Simulation summary

According to r2SCAN+D3(BJ), ordered Ta0.5Nb0.5PO5 in Amm2 (remark: without LO-TO splitting) has a highest-frequency Γ mode without LO–TO splitting of 1109 1/cm.

At the HSE06 level, NbRu3 in Pmm2 (remark: doubtful: it includes the strain energy of another functional's geometry) shows a total-energy difference E − E_P63/mmc of 78.54 meV atom⁻¹.

At the MACE-MPA-0 (machine-learned potential) level, Cu7Sn in Fm-3m shows a v_L (polycrystal) of 4.489 km s⁻¹, a polycrystalline shear wave velocity of 2.169 km s⁻¹ and a Debye temperature Θ_D from the average sound velocity of 306.8 K.

At the HISS level, In3VO4 in Imm2 shows a computed energy band gap of 1.76 eV.

At the PBEsol level, ScInAl2N4 in P2/m shows an enthalpy of formation of -1.07 eV atom⁻¹.

At the sX-LDA level, aluminium arsenide in P4_2/mnm shows a lowest Γ-point phonon frequency excluding acoustic modes (imaginary reported as negative) of 31.50 1/cm.

At the r2SCAN level, TiTaHfAl5 in P4/mmm shows a ρ_calc of 6.777 g/cm^3, a mean nearest-neighbor separation of 2.813 Å, a length of lattice vector a of 3.978 Å, a c lattice constant of 8.394 Å and a mean distance d_avg of the 12 nearest atoms from the Hf site of 2.880 Å.

According to TPSS, fluorite-type platinum dialuminide in Fm-3m has a DOS near E_F (about ±0.2 eV) of 0.392 states/eV per atom and a Fermi velocity averaged over the Fermi surface of 10.04 10⁵ m/s.

At the r2SCAN+D3(BJ)-ATM level, Hf3C2N in P-3m1 shows an enthalpy of formation of -1.49 eV atom⁻¹.

According to PET-OMAD-S (machine-learned potential), CaIn2Zn3 in P4/mmm has a maximum phonon frequency at Γ (simulation cell) of 186.3 1/cm.

At the HSE06 level, TiTaMoRh in F-43m (remark: doubtful) shows a DOS near E_F (about ±0.2 eV) of 0.301 states/eV per atom.

According to PBEsol, LiAgTe in F-43m has an enthalpy of formation of -0.54 eV atom⁻¹.

According to PBEsol, TaPt in P4/mmm has a ρ(300 K) of 9.9 micro-ohm cm.

When GeSb4Te7 (amorphous) is measured, the optical gap is 0.5 eV (film, optical transmission). At the SCAN level, hexagonal GST147 shows a computed energy band gap of 0.23 eV.

According to r2SCAN, SrPd2Au4 in I4/mmm has a length of lattice vector a of 7.030 Å, a c lattice constant of 5.430 Å, a ρ_calc of 13.47 g/cm^3 and a mean nearest-neighbor separation of 2.793 Å.

At the MVS level, H2Pb2Se2BrCl in Cm shows a hole eff. mass (directional harmonic avg.) of 0.874 m_e.

According to r2SCAN+rVV10, Cr2InB2 in Cmmm (uniaxial [010] strain of +4.5%) has a DOS near E_F (about ±0.2 eV) of 0.706 states/eV per atom.

Experiment gives CdSe (P63mc) a volume of 28.05 Å³/atom (diffraction). According to r2SCAN, CdSe in Fm-3m has an atomic volume of 23.0 Å^3/atom.

According to optB88-vdW, Mg4Pt3AuAlGa in P1 (remark: doubtful: it includes the strain energy of another functional's geometry) has an energy relative to the composition-weighted average of Mg4Pt3AuGa2 and Mg4Pt3AuAl2 in their C2 forms of -0.780 meV atom⁻¹.

At the PBEsol level, YSc2In3N6 in P3m1 shows a B_0 of 187 GPa.

According to RPA@r2SCAN, WMoTaC3 in P-6 has an enthalpy of formation of -0.21 eV atom⁻¹.

According to MACE-MPA-0 (machine-learned potential), Sc3In2AgSe8 in R3m has a B_0 of 51 GPa.

According to r2SCAN, Ga2Al2BP5 in R3m has a lowest Γ-point phonon frequency excluding acoustic modes (imaginary reported as negative) of 69.67 1/cm.

At the r2SCAN level, Sr3PtO4 in I4/mmm shows an enthalpy of formation of -2.36 eV atom⁻¹.